Computed values

Formula	Symmetry	Method	Remark	ΔH<sub>f</sub> [eV/atom]	measured
monoclinic Ca<sub>2</sub>Mg<sub>5</sub>Si<sub>8</sub>O<sub>22</sub>(OH)<sub>2</sub>	C2/m	DFT (LDA)	-	-3.10	formation enthalpy -12314 kJ/mol (tremolite, 298 K, assessed database value)
cubic SiP<sub>2</sub>O<sub>7</sub>	Pa-3	PBE0	-	-2.40	-
cubic intermetallic YAl<sub>2</sub>	Fd-3m	DFT-PBE	-	-0.54	formation enthalpy -160.4 kJ/mol (Calvet calorimetry)
Th3N4	R-3m	r2SCAN+rVV10	-	-1.90	formation enthalpy -309.5 kcal/mol (298 K)
t-ZrO<sub>2</sub>	-	B3LYP	-	-3.73	ZrO2 (monoclinic, P21/c): formation enthalpy -258.1 kcal/mol
Pb4(BO3)2(SO4)	P21/c	revPBE+D3	D3 may have made this false	-1.64	-
cubic K<sub>2</sub>Cd(CN)<sub>4</sub>	Fd-3m	DFT (LDA)	-	-0.01	-
cotunnite-type SnCl<sub>2</sub>	-	revPBE+D3	-	-1.16	formation enthalpy -325.1 kJ/mol (298 K, tabulated standard enthalpy of formation)
BaMnF4	Cmc21	rev-vdW-DF2	-	-3.23	-
B2 ScAg	-	vdW-DF3-opt2	-	-0.31	formation enthalpy -52.5 kJ/mol
ZrAu2	I4/mmm	RPBE	-	-0.58	-
RhPb	P6/mmm	r2SCAN-L	-	-0.10	formation enthalpy -33 kJ/mol, or -0.171 eV/atom (high-temperature direct synthesis calorimetry)
WOF4	P-1	MS2	-	-2.50	WOF4 (C2/m): formation enthalpy -2.43 eV/atom (298 K)
tetragonal intermetallic HfAu<sub>2</sub>	I4/mmm	DFT-HSE06	-	-0.56	-
tetragonal Tl<sub>2</sub>TeBr<sub>6</sub>	P4/mnc	OFR2	-	-0.63	-
beta-Mo<sub>2</sub>N	-	HSE06+D3	-	-0.31	formation enthalpy -69.61 kJ/mol (powder, 298 K, combustion calorimetry)